Computed values

Q: What does mTASK give for monoclinic Bi2OS2 (P21/c, no. 14)?
A: The calculated electronic band gap is 2.5 eV.
Experiment gives Bi2OS2 (tetragonal layered, CeOBiS2 type, P4/nmm) a band gap of 0.99 eV (powder, diffuse reflectance).

Q: What does LAK give for trigonal CoPt (P-3m1, no. 164) (under biaxial strain of -0.5% in the (0001) plane)?
A: The total magnetic moment per atom is 1.2 μ_B/atom.
In the lab, unstrained CoPt (L1_0, P4/mmm) shows a saturation moment per atom of 0.95 μB (sample only partially ordered, neutron diffraction).

Q: What does r²SCAN give for monoclinic Sc2Cu6Ge (C2/m, no. 12) (at p = 3 GPa)?
A: The average DOS within approximately ±0.2 eV of the Fermi level is 0.480 states/eV per atom.

Task: estimate the MACE-MPA-0 (machine-learned potential) result for trigonal MgYRh2Sn2 (P-3m1, no. 164) (remark: without LO-TO splitting).
Answer: ω_max(Γ) 241 1/cm

Q: What does BEEF-vdW give for trigonal Zr3NbAl2C2 (P3m1, no. 156) (under biaxial strain of -1% in the (0001) plane)?
A: The average DOS within approximately ±0.2 eV of the Fermi level is 0.375 states/eV per atom, the strain energy per atom is 2.862 meV atom⁻¹ and the direction-averaged in-plane stress σ_ip (positive for tension) is -2.874 GPa.

Task: estimate the SevenNet-l3i5 (machine-learned potential) result for hexagonal K2NbVS4 (P-6m2, no. 187).
Answer: Voigt–Reuss–Hill shear modulus 32.02 GPa, Young's modulus E in the Hill approximation 81.09 GPa, elastic stiffness c11 100.1 GPa, elastic stiffness c12 41.29 GPa, elastic stiffness c13 23.37 GPa and elastic stiffness c33 146.6 GPa

Q: What does PET-OMAD-S (machine-learned potential) give for Cu2CdSnSe3Te (Amm2)?
A: The V/N is 25 Å3/atom.

Q: What does WC give for tetragonal SnGeSe (P4/nmm, no. 129) (remark: doubtful: it includes the strain energy of another functional's geometry)?
A: The E_form is -0.1 eV/atom.

Task: estimate the GGA-PBEsol result for monoclinic Na4MgSi2Se6 (C2, no. 5) (remark: doubtful).
Answer: effective mass of electrons 0.74 m0

Q: What does r²SCAN give for quartz (SiO2) (P3221, no. 154)?
A: The E_form is -3.0 eV/atom.
When it is measured, the formation enthalpy is -910.6 kJ/mol (298.15 K, CODATA key value).

Task: estimate the GGA-PBEsol result for TiMo3W2PtCu (Pm).
Answer: E_form 0.0 eV/atom

Task: estimate the r²SCAN result for tetragonal ScCu2Ni2In (P-4m2, no. 115).
Answer: average DOS within approximately ±0.4 eV of the Fermi level 0.639 states/eV per atom

Q: What does PET-OMat-S (machine-learned potential) give for trigonal PdPtAu7 (P-31m, no. 162)?
A: The frequency of the lowest Γ-point optical mode (negative values denote imaginary frequencies) is 22.49 1/cm.

Q: What does rSCAN give for W3CrO12 (Cm) (remark: doubtful: the cells may differ in a second way, such as a distortion that only some of them made, so their differences needn't come from the stated change)?
A: The calculated electronic band gap is 1.5 eV.

Q: What does r²SCAN0 give for tetragonal Bi2O2Se (I4/mmm, no. 139) (ε_[100] = +1.5%, uniaxial)?
A: The V/N is 18 Å3/atom.
Experimentally, unstrained Bi2O2Se (I4/mmm) has a volume of 18.49 Å³/atom (diffraction).

Q: What does HSE06 give for tetragonal B2AsN (P-4m2, no. 115)?
A: The calculated E_g (direct) is 0.960 eV, the Voigt–Reuss–Hill shear modulus is 184.8 GPa, the Young's modulus E in the Hill approximation is 435.5 GPa, the elastic stiffness c11 is 488.8 GPa, the elastic stiffness c12 is 66.85 GPa and the elastic stiffness c13 is 115.2 GPa.